With r²SCAN+D3(BJ), we obtain for ordered AlSe0.5S0.5 in P-6m2 an electron effective mass of 0.83 m_0.
Calculations on ordered Mg0.5Zn0.5O in R3m (under biaxial strain of -1.2% in the (0001) plane) with PBEsol yield a calculated E_g^dir of 1.617 eV. Experiment gives Mg0.5Zn0.5O (alloy, P63mc) a band gap of 4.5 eV (film).
With PBE, we obtain for FeRhNi2 in Pmm2 (cell parameters taken from FeCoNi2) a calculated energy band gap of 0.00 eV.
With PBE, we obtain for ordered Mo0.5W0.5O3 in Amm2 (under biaxial strain of -1.6% in the (001) plane) (remark: doubtful) a directionally averaged hole effective mass (harmonic mean) of 1.593 m_0.